Calculated properties

AgCuBi₂O₂Se₂ (P4̄m2, no. 115)
functional: AM05
calculated E_g^dir: 0.358 eV

ordered Sc₀.₂₅Ga₀.₅Al₀.₂₅N (I4̄, no. 82)
functional: DD-RSH-CAM
calculated E_g^dir: 4.721 eV

AgHg2GaTe4 (I-42m), -2.25% biaxial strain in the (001) plane
functional: r²SCAN
remark: doubtful: the gap is so narrow that the bands may be crossed or inverted
calculated E_g^dir: 0.093 eV

spinel CdGa2O4 (Fd-3m), at 4 GPa
functional: GW (G0W0 from PBE)
calculated E_g^dir: 3.426 eV
expt.: CdGa2O4 (Fd-3m) at ambient pressure: band gap = 3.5 eV (powder, diffuse reflectance)

SrAu₂GeO₄ (I222, no. 23), under uniaxial strain of -1% in the [010] direction
functional: HSE
calculated E_g^dir: 2.167 eV
E(ε) − E(0): 0.701 meV per atom
uniaxial normal stress (compression negative): -1.177 GPa

RuO₄ (C2/c, no. 15)
functional: LDA
calculated E_g^dir: 2.430 eV

CS₂ (Cmce, no. 64), biaxially strained by -1.6% in the (001) plane
functional: CAM-B3LYP
calculated E_g^dir: 7.089 eV
median optical excitation energy: 8.460 eV

PbMgF₄ (Cmcm, no. 63), lattice fixed to that of BaMgF₄
functional: HSE
calculated E_g^dir: 6.667 eV

Hg2Pb3SSe4 (R3m)
functional: HSE
calculated E_g^dir: 1.089 eV

MgAl2PbO6 (R3), on the lattice of MgAl2GeO6
functional: DD-PBE0
calculated E_g^dir: 3.737 eV

K2SBr3Cl3 (Fmm2)
functional: PBE0
calculated E_g^dir: 3.347 eV
median optical excitation energy: 5.478 eV

KBaSb (F4̄3m, no. 216)
functional: SOGGA
calculated E_g^dir: 1.277 eV

SrSnTeO₆ (P312, no. 149)
functional: GGA-PBEsol
calculated E_g^dir: 2.868 eV

Sr₂TiPbO₆ (R3, no. 146), lattice fixed to that of Sr₂ZrPbO₆
functional: CAM-B3LYP
calculated E_g^dir: 5.878 eV

ordered MoS₀.₂₅Se₀.₇₅Te (Cm, no. 8), [010]–[100] shear strain: +2.4%
functional: HSE06@PBE
calculated E_g^dir: 1.361 eV

HgN₃ (P2₁/c, no. 14)
functional: revM06
calculated E_g^dir: 4.729 eV